DFT results

When hexagonal zinc indium sulfide (P6₃mc, #186) is calculated with optB88-vdW, the volume is 23.9 Å³ per atom. As measured, it has a volume of 22.63 Å³/atom (diffraction).

We ran GGA-PBE on MgZnO2 (P-4m2) (+0.75% biaxial strain in the (001) plane) and found that its volume is 12.3 Å³ per atom.

We ran GGA-PBE on TiVP (Pnma, #62) and found that its volume is 13.6 Å³ per atom.

When beta-iron tetraphosphide is calculated with GGA-PBEsol, the volume is 14.2 Å³ per atom. Experimentally, it has a volume of 14.55 Å³/atom (diffraction).

When barium iron tantalate (P4/mmm, #123) (uniaxial strain ∥ [110]: -3%) is calculated with CHGNet 0.3.0 (machine-learned potential) (remark: not the ground state), the volume is 13.8 Å³ per atom.

We ran revTPSS on Pb₂HfSnO₆ (P4/mmm, #123) (pressure: 20 GPa) and found that its volume is 12.5 Å³ per atom.

We ran r2SCAN+rVV10 on Li₄ZrCO₆ (C2, #5) and found that its volume is 10.7 Å³ per atom.

We ran SevenNet-l3i5 (machine-learned potential) on carbon dioxide (P6₄22, #181) and found that its volume is 8.4 Å³ per atom. Experimentally, CO2 (Pa-3) has a volume of 14.82 Å³/atom (150 K, diffraction).

We ran PBE+D4 on InGa₃Se₄ (P3m1, #156) and found that its volume is 25.4 Å³ per atom.

We ran TPSS on Mg₄SeTe₃ (P4̄m2, #115) and found that its volume is 32.3 Å³ per atom.

We ran GGA-PBEsol on inverse Heusler Mn2CoAl (F-43m) (+2.4% biaxial strain in the (001) plane) (remark: doubtful) and found that its volume is 11.6 Å³ per atom.

We ran vdW-DF2 on Cd₂SeTe (R3m, #160) (biaxial ε∥ = +1.5%, (0001) plane) and found that its volume is 37.0 Å³ per atom.

We ran PET-OMat-S (machine-learned potential) on Sr₂InNbS₆ (Pmm2, #25) and found that its volume is 26.5 Å³ per atom.

When Al₃InN₄ (Cm, #8) (uniaxial strain ∥ [010]: -0.75%) is calculated with GGA-PBEsol, the volume is 11.6 Å³ per atom.

When In₃AlB₂N₆ (Amm2, #38) is calculated with rev-vdW-DF2, the volume is 15.2 Å³ per atom.

We ran GGA-PBE on BaPbZr₂O₆ (Cmmm, #65) and found that its volume is 14.9 Å³ per atom.